First-principles data

Q: What does r2SCAN give for Cd2Be2S3Se (R3m, rhombohedral)?
A: The atomic volume is 20.4 A^3/atom.

Task: estimate the HSE06+D3(BJ) result for rhombohedral MoS2 ((0001) plane strained biaxially by -2.4%, remaining dimensions unchanged).
Answer: calculated direct band gap 2.547 eV

Q: What does HSE06+D3(BJ) give for AgAuN4Te2 (P-1, triclinic)?
A: The GH is 3.58 GPa, the Young's modulus E in the Hill approximation is 9.51 GPa, the highest Γ-point phonon frequency of the simulation cell is 2464 cm^-1 and the Voigt-Reuss-Hill Poisson ratio ν_VRH is 0.327.

Task: estimate the TPSS result for Ca2La4Ge2ON (I4/mmm, tetragonal).
Answer: mean density of states in a window of roughly ±0.2 eV centred on EF 0.649 states/eV per atom

Q: What does PBEsol give for ZrNbAs (I4/mmm, tetragonal) (under biaxial strain of -0.8% in the (001) plane) (remark: doubtful)?
A: The strain energy per atom is 2.364 meV atom⁻¹.

Q: What does optPBE-vdW give for AgZn2AlTe4 (I-42m, tetragonal)?
A: The formation energy from the elements is -0.42 eV/atom.

Q: What does rSCAN give for SnZnS2 (R-3m, rhombohedral)?
A: The mean density of states in a window of roughly ±0.2 eV centred on EF is 0.059 states/eV per atom.

Task: estimate the rMS-RPBEl result for BaCO3 (Imm2, orthorhombic).
Answer: calculated E_gap 4.87 eV

Q: What does DD-RSH-CAM give for chalcopyrite CuGaSe2 (I-42d) (+0.8% uniaxial strain along [100])?
A: The calculated direct band gap is 1.766 eV.
Experimentally, unstrained CuGaSe2 (I-42d) has a band gap of 1.7 eV (experimental value quoted from Samanta).

Q: What does PET-MAD-S 1.6 (machine-learned potential) give for LaTiAu2Ga (I-4m2, tetragonal)?
A: The bulk modulus K is 107 GPa.

Task: estimate the PET-MAD-S 1.6 (machine-learned potential) result for AgCu2SbSe4 (I-42m, tetragonal).
Answer: atomic volume 24.2 A^3/atom

Q: What does rVV10 give for TaNi6Sn (P4/mmm, tetragonal)?
A: The formation energy from the elements is -0.25 eV/atom.

Q: What does HSE06 give for rhombohedral KNbO3 (R3m) (-0.5% biaxial strain in the (10-10) plane)?
A: The calculated direct band gap is 4.532 eV.

Task: estimate the WC result for BiCuO4 (Cmmm, orthorhombic) ((001) plane strained biaxially by +1%, remaining dimensions unchanged).
Answer: mean density of states in a window of roughly ±0.2 eV centred on EF 0.408 states/eV per atom

Task: estimate the r2SCAN+D3(BJ) result for AgNCO (Cmcm, orthorhombic) (under biaxial strain of -1% in the (100) plane).
Answer: wavenumber of the lowest-lying optical phonon at the Brillouin zone centre (negative if imaginary) 14.74 cm^-1

Q: What does r2SCAN give for Ag2SnSe2Te (Cmc21, orthorhombic)?
A: The calculated E_gap is 0.26 eV.